[PBE] HfO2 in P42/nmc, +1% uniaxial strain along [001]: volume = 11.3 Å3/atom; vs expt.: unstrained HfO2 (P21/c): volume 11.53 Å³/atom (diffraction)
[PBE+D3(BJ)] ordered InTe0.25Se0.25S0.5 in P3m1, no. 156: volume = 29.3 Å3/atom
[SevenNet-0 (machine-learned potential)] PbSrZrSnO6 in P4/mmm: volume = 14.4 Å3/atom
[PBEsol] As1 Ga1 Ti6 in P-6m2, no. 187, (0001)-plane biaxial strain: -1%: volume = 15.3 Å3/atom
[PET-OMat-S (machine-learned potential)] Co1 Cu3 Ni2 P3 in Amm2, no. 38: volume = 11.8 Å3/atom
[PBE] Bi1 Li2 Nb1 O6 in R-3, no. 148, (0001)-plane biaxial strain: +1%: volume = 11.7 Å3/atom
[SevenNet-0 (machine-learned potential)] ordered HgSe0.5Te0.5 in R-3m, no. 166: volume = 26.8 Å3/atom
[optB88-vdW] cubic perovskite PbSnO3: volume = 14.3 Å3/atom; vs expt.: PbSnO3 (Fd-3m): volume 15.39 Å³/atom (diffraction)
[PBE] delta′-NbN in P63/mmc: volume = 10.7 Å3/atom; vs expt.: volume 10.55 Å³/atom (diffraction)
[PBEsol] Ge1 Na4 O3 in Cc, no. 9: volume = 15.4 Å3/atom
[PBE+D3(BJ)] Al1 F4 H4 N1 in I4/mcm, no. 140: volume = 8.3 Å3/atom; vs expt.: Al1 F4 H4 N1 (P42/mbc): volume 8.12 Å³/atom (diffraction)
[PBE+D3(BJ)] 1T-HfS2, (0001)-plane biaxial strain: -3%: volume = 20.5 Å3/atom
[MACE-MPA-0 (machine-learned potential)] ordered Ga0.625Al0.375N in Cm, no. 8: volume = 11.3 Å3/atom
[PBE] Mg in Im-3m, no. 229: volume = 22.8 Å3/atom; vs expt.: Mg (P63/mmc): volume 23.79 Å³/atom (diffraction)
[r2SCAN+rVV10] 1T-ZrSe2 in P-3m1: volume = 25.7 Å3/atom
[MACE-MPA-0 (machine-learned potential)] S7 Sc2 Ti2 in C2/m, no. 12: volume = 24.0 Å3/atom
[MACE-MPA-0 (machine-learned potential)] ordered AuIn0.5Al1.5 in Fmm2, no. 42: volume = 19.0 Å3/atom
[PBE] InGa3AlSb5 in R3m: volume = 31.4 Å3/atom
[PBEsol] ordered Cd0.5Hg0.5MnS2 in P3m1, no. 156 (remark: not the ground state): volume = 23.1 Å3/atom
[PBEsol] C3 Ge1 Si4 in Pm, no. 6: volume = 12.5 Å3/atom
[PBEsol] Ni2 Pd1 Pt1 in C2/m, no. 12, (001)-plane biaxial strain: -3%: volume = 12.5 Å3/atom
[SevenNet-l3i5 (machine-learned potential)] Ti3VSi8 in C222: volume = 13.8 Å3/atom
[PET-OMAD-S (machine-learned potential)] Au3 Cu3 In2 in Amm2, no. 38: volume = 16.1 Å3/atom
[PBEsol] C4 Si3 Zr1 in Pm, no. 6, 3 GPa: volume = 12.4 Å3/atom
[PET-MAD-S 1.6 (machine-learned potential)] Cs2ZrF4Br2 in P4/mmm, +2% uniaxial strain along [001]: volume = 25.6 Å3/atom
[SevenNet-0 (machine-learned potential)] Co3 Fe1 in C2/m, no. 12, (001)-plane biaxial strain: +2.4%: volume = 11.2 Å3/atom
[PET-OMat-S (machine-learned potential)] ordered Ge0.2Si0.8C in P3m1, no. 156: volume = 10.8 Å3/atom
[r2SCAN+SOC] ordered Ge0.2Si0.8 in C2/m, no. 12: volume = 20.6 Å3/atom
[PBEsol] zinc-blende AlSb, (111)-plane biaxial strain: +4.5%: volume = 31.3 Å3/atom; vs expt.: unstrained AlSb (F-43m): volume 28.86 Å³/atom (diffraction)
[PBEsol] Al3 Co1 Ni2 in P4/mmm, no. 123, (001)-plane biaxial strain: +1%: volume = 11.8 Å3/atom
[PET-MAD-S 1.6 (machine-learned potential)] orthorhombic Cu3AsS4, (001)-plane biaxial strain: -0.8%: volume = 17.9 Å3/atom; vs expt.: unstrained Cu3AsS4 (Pmn21): volume 18.37 Å³/atom (diffraction)
[MACE-MPA-0 (machine-learned potential)] Co4 Ge2 Ni1 O8 Pd1 in C2/m, no. 12: volume = 11.0 Å3/atom